Calculated properties

HSE06 predicts that Na3LaAc2Te6 in C2/m has a computed direct band gap of 2.30 eV, a computed fundamental gap including spin–orbit effects of 1.91 eV and a computed smallest same-k valence-to-conduction gap with SOC of 2.07 eV.
r2SCAN+rVV10 gives the 189Os Mössbauer spectrum of CoOs2F12 in P-1 an Os Mössbauer isomer shift with respect to the ¹⁸⁹Ir source of 0.28 mm/s.
HSE06 gives Zr2CuNaSe5 in Cmcm, #63 a computed E_gap of 1.1 eV.
r²SCAN gives Fe2VY in P4/mmm, #123 an EFG Vzz (Fe) of -0.78 ×10²¹ V/m² and a quadrupole asymmetry parameter for iron of 0.00.
r2SCAN+U gives FeKB4O6F3 in P21/c, #14 a V/N of 10 Å^3/atom. As measured, FeKB4O6F3 (P21/c) has a volume of 10.12 Å³/atom (298 K, diffraction).
r2SCAN+rVV10 predicts that C10H4BrFO3 in P212121, #19 has a mean Bader effective charge QB of C of 0.37 e, a mean Bader effective charge QB of H of 0.15 e, a mean Bader effective charge QB of O of -1.19 e, a mean Bader effective charge QB of Br of 0.00 e and a mean Bader effective charge QB of F of -0.69 e.
r²SCAN predicts that the 99Ru Mössbauer spectrum of La2RuAg in P2/m has a Ru isomer shift relative to Ru metal of 0.03 mm/s, a Mössbauer quadrupole coupling of ruthenium of -0.84 mm/s, an EFG Vzz (Ru) of -10.9 ×10²¹ V/m² and a quadrupole asymmetry parameter for ruthenium of 0.22.
r²SCAN predicts that Fe2ZrYGe2C in Cm, #8 has a formation energy of -0.5 eV per atom.
r²SCAN predicts that RhPrGe3 in I4mm, #107 has a formation energy of -0.7 eV per atom.
r2SCAN+rVV10 predicts that C8H15Cl3N2O4 in P21, #4 has a formation energy of -0.5 eV per atom.
r²SCAN gives BaYZn2Ge2 in P-3m1 a 5d-projected local density of states at the Fermi level per eV per barium atom of 1.35, a 4d-projected local density of states at the Fermi level per eV per yttrium atom of 1.25, a 3d-projected local density of states at the Fermi level per eV per zinc atom of 0.011, a 4s-projected local density of states at the Fermi level per eV per germanium atom of 0.008 and a 4p-projected local density of states at the Fermi level per eV per germanium atom of 0.19.
r²SCAN predicts that CuSbAsO6 in C2/c has a B/G of 2.11, a longitudinal sound velocity vL of 5.67 km s⁻¹, a speed of sound (transverse waves) of 3.06 km s⁻¹, an average speed of sound of 3.41 km s⁻¹, a Debye temperature TD of 459 K and a κph,min of 1.3 W m-1 K-1.